Simulation summary

Ba2OsAlO6 (space group Fm-3m)
functional: MACE-MPA-0 (machine-learned potential)
remark: not the ground state
G_Hill: 74.22 GPa
Hill Young's modulus EH: 192.0 GPa
elastic stiffness c11: 219.9 GPa
elastic stiffness c12: 122.3 GPa
elastic stiffness c44: 98.39 GPa
isotropic Poisson ratio (VRH): 0.293

tetragonal Cu2YGaS4 (space group #82)
functional: SevenNet-l3i5 (machine-learned potential)
G_Hill: 13.00 GPa
Hill Young's modulus EH: 36.51 GPa
elastic stiffness c11: 72.79 GPa
elastic stiffness c12: 57.19 GPa
elastic stiffness c13: 58.24 GPa
elastic stiffness c33: 78.81 GPa

InSbSe2Te (space group R3m)
functional: PBE+D3(BJ)
G_Hill: 17.98 GPa
Hill Young's modulus EH: 46.67 GPa
elastic stiffness c11: 80.17 GPa
elastic stiffness c12: 31.61 GPa
elastic stiffness c13: 24.56 GPa
elastic stiffness c33: 43.56 GPa

CdI2-type SnSe2
functional: PET-MAD-S 1.6+D3(BJ) (machine-learned potential)
G_Hill: 19.33 GPa
Hill Young's modulus EH: 49.44 GPa
elastic stiffness c11: 106.7 GPa
elastic stiffness c12: 39.51 GPa
elastic stiffness c13: 14.58 GPa
elastic stiffness c33: 37.94 GPa

rutile ZnF2
functional: PBE
G_Hill: 34.32 GPa
Hill Young's modulus EH: 92.22 GPa
elastic stiffness c11: 114.5 GPa
elastic stiffness c12: 82.16 GPa
elastic stiffness c13: 82.41 GPa
elastic stiffness c33: 179.8 GPa
experiment: shear modulus 39.37 GPa (rutile, 296 K, Hill average from single-crystal elastic constants, ultrasonic pulse), C11 125.5 GPa, C12 91.8 GPa, C13 83 GPa, C33 192.2 GPa

YScN2 (space group Cm)
functional: PET-OMat-S (machine-learned potential)
G_Hill: 126.0 GPa
Hill Young's modulus EH: 302.2 GPa
isotropic Poisson ratio (VRH): 0.199
longitudinal wave speed cL in a polycrystal: 8.108 km/s
transverse sound velocity vt of the polycrystalline aggregate: 4.968 km/s
elastic Debye temperature θD: 691.5 K

B2 AlIr (space group Pm-3m)
functional: CHGNet 0.3.0 (machine-learned potential)
G_Hill: 58.64 GPa
Hill Young's modulus EH: 161.8 GPa
elastic stiffness c11: 281.5 GPa
elastic stiffness c12: 194.7 GPa
elastic stiffness c44: 71.73 GPa
isotropic Poisson ratio (VRH): 0.379

monoclinic Zr3Nb3CN5 (space group #8)
functional: PET-OMAD-S (machine-learned potential)
G_Hill: 141.4 GPa
Hill Young's modulus EH: 358.1 GPa
isotropic Poisson ratio (VRH): 0.266
longitudinal wave speed cL in a polycrystal: 7.513 km/s
transverse sound velocity vt of the polycrystalline aggregate: 4.244 km/s
elastic Debye temperature θD: 628.5 K

monoclinic CdHg5Te6 (space group #6)
functional: PBE
remark: doubtful
G_Hill: 9.91 GPa
Hill Young's modulus EH: 27.11 GPa
isotropic Poisson ratio (VRH): 0.368
longitudinal wave speed cL in a polycrystal: 2.588 km/s
transverse sound velocity vt of the polycrystalline aggregate: 1.182 km/s
elastic Debye temperature θD: 119.3 K

In4AlN5 (space group I4/mmm)
functional: SevenNet-0 (machine-learned potential)
G_Hill: 78.18 GPa
Hill Young's modulus EH: 204.6 GPa
elastic stiffness c11: 308.2 GPa
elastic stiffness c12: 107.8 GPa
elastic stiffness c13: 137.9 GPa
elastic stiffness c33: 226.0 GPa

tetragonal SnSc2Se4 (space group #119)
functional: PET-MAD-S 1.6 (machine-learned potential)
G_Hill: 29.95 GPa
Hill Young's modulus EH: 76.52 GPa
elastic stiffness c11: 127.0 GPa
elastic stiffness c12: 38.45 GPa
elastic stiffness c13: 19.41 GPa
elastic stiffness c33: 111.3 GPa

trigonal NaAgF2 (space group #156)
functional: PET-MAD-S 1.6 (machine-learned potential)
G_Hill: 10.11 GPa
Hill Young's modulus EH: 28.70 GPa
elastic stiffness c11: 73.60 GPa
elastic stiffness c12: 40.37 GPa
elastic stiffness c13: 54.01 GPa
elastic stiffness c33: 106.7 GPa